Calculated properties

PBE gives orthorhombic SnGe₂SiO₈ (space group #47) a cell volume per atom of 10.0 Å3/atom. PBE gives orthorhombic TaMo (space group #65) a cell volume per atom of 16.9 Å3/atom. MACE-MPA-0 (machine-learned potential) predicts that rhombohedral Ni₃Cu₃Sn₂ (space group #166) (at a pressure of 2.5 GPa) has a cell volume per atom of 13.4 Å3/atom. PET-OMat-S (machine-learned potential) predicts that Li6NAs (space group P-6m2) has a cell volume per atom of 12.5 Å3/atom. PET-OMat-S (machine-learned potential) gives rock-salt NdSe (space group #225) a cell volume per atom of 26.7 Å3/atom. As measured, NdSe (Fm-3m) has a volume of 24.25 Å³/atom (diffraction). PBEsol predicts that cubic GeTe (space group #225) has a cell volume per atom of 25.7 Å3/atom. As measured, GeTe (Fm-3m) has a volume of 27.16 Å³/atom (diffraction). r2SCAN gives monoclinic Ag₂TaNbO₆ (space group #5) a cell volume per atom of 15.9 Å3/atom. r2SCAN gives pyrophanite (MnTiO3) (space group R-3) (-1.5% biaxial strain in the (0001) plane) a cell volume per atom of 10.6 Å3/atom. In the lab, unstrained MnTiO3 (R-3) shows a volume of 10.89 Å³/atom (diffraction). PBE+D3 gives rhombohedral BiGaO₃ (space group #167) a cell volume per atom of 12.1 Å3/atom. PW91 gives CdZnTe2 (space group P-4m2) a cell volume per atom of 32.4 Å3/atom. PBE gives rhombohedral ordered Cd₀.₄Zn₀.₆S (space group #160) (+3.6% (0001) biaxial strain) a cell volume per atom of 23.8 Å3/atom. PBE predicts that dwornikite (H₂NiSO₅) (-1% axial strain in the [001] direction) has a cell volume per atom of 9.8 Å3/atom. In the lab, unstrained H2NiSO5 (C2/c) shows a volume of 9.53 Å³/atom (diffraction). PBEsol predicts that L12 Fe₃Ni has a cell volume per atom of 10.5 Å3/atom. PBE predicts that orthorhombic Hf₂CoPd₃Si₄ (space group #21) has a cell volume per atom of 15.3 Å3/atom. PBEsol+D3(BJ) gives CaB2SnO6 (space group R-3) (at 3 GPa) a cell volume per atom of 10.7 Å3/atom. Experiment gives CaB2SnO6 (R-3) at ambient pressure a volume of 10.96 Å³/atom (diffraction). PBE+D3 predicts that tetragonal Ga₄PBi₂Sb (space group #121) (at a pressure of 1.5 GPa) has a cell volume per atom of 27.6 Å3/atom. PBEsol predicts that tetragonal TaVN₂ (space group #123) has a cell volume per atom of 9.7 Å3/atom. r²SCAN+rVV10 gives trigonal In₃GaTe₂Se₂ (space group #156) (-1.5% axial strain in the [11̄00] direction) a cell volume per atom of 31.0 Å3/atom. PET-OMAD-S (machine-learned potential) gives 2H-CuInO2 (space group P63/mmc) (-2% biaxial strain in the (0001) plane) a cell volume per atom of 13.3 Å3/atom. When unstrained CuInO2 (R-3m) is measured, the volume is 13.60 Å³/atom (diffraction). WC predicts that cubic BaTiO3 (space group Pm-3m) (+1.5% uniaxial strain along [110]) has a cell volume per atom of 12.7 Å3/atom. Measurements on unstrained BaTiO3 (Pm-3m) find a volume of 13.61 Å³/atom (diffraction). PET-OMat-S (machine-learned potential) predicts that TaWTi2Si4 (space group Pmm2) (+2% biaxial strain in the (100) plane) has a cell volume per atom of 15.4 Å3/atom. SevenNet-0 (machine-learned potential) gives cubic ZrO₂ (at a pressure of 7.5 GPa) a cell volume per atom of 11.0 Å3/atom. In experiments on ZrO2 (Fm-3m) at ambient pressure, the volume is 10.99 Å³/atom (diffraction). PET-OMat-S (machine-learned potential) predicts that rhombohedral In₂Ga₅P₇ (space group #160) (+0.75% (0001) biaxial strain) has a cell volume per atom of 22.7 Å3/atom. LDA predicts that hexagonal NbSe₂ (space group #194) has a cell volume per atom of 20.0 Å3/atom. Experimentally, NbSe2 (P63/mmc) has a volume of 21.44 Å³/atom (diffraction).